Computed values

Compound; Symmetry; System; Method; Atomic volume [Å³/atom]; expt.
GaAl₂B₂As₅; Imm2, #44; -2% uniaxial strain along [100]; MACE-MPA-0+D3(BJ) (machine-learned potential); 18.5; -
Ge5Si; P3m1; +2.25% biaxial strain in the (11-20) plane; PBE; 24.2; -
AgCuO4; Amm2; at 2.5 GPa; PBE; 10.6; -
VMn₂Hf; Fm-3m, #225; -; PBEsol; 13.3; -
ScTaFe2; Fm-3m; -; SevenNet-l3i5 (machine-learned potential); 14.6; -
AlN; -; +1.5% uniaxial strain along [11-20]; MEAM (force field); 10.5; unstrained AlN (P63mc): volume 10.43 Å³/atom (diffraction)
bct In; -; -; r2SCAN; 26.3; volume 26.14 Å³/atom (diffraction)
Y₃Si₆N₁₁; P4bm, #100; -; GFN1-xTB (tight binding); 12.9; -
Cs₂LiBiBr₆; Fm-3m, #225; -; MACE-MPA-0 (machine-learned potential); 36.7; -
Cr3Si-type Nb₃Pt; -; at 8 GPa; PBEsol; 16.3; Nb3Pt (Pm-3n) at ambient pressure: volume 17.16 Å³/atom (diffraction)
beta-cristobalite SiO₂; I-42d, #122; at 7.5 GPa; Vashishta (force field); 11.7; SiO2 (P3221) at ambient pressure: volume 12.55 Å³/atom (diffraction)
Ti; P6/mmm, #191; -1.6% biaxial strain in the (11-20) plane; PBEsol; 16.1; unstrained Ti (P63/mmc): volume 17.66 Å³/atom (diffraction)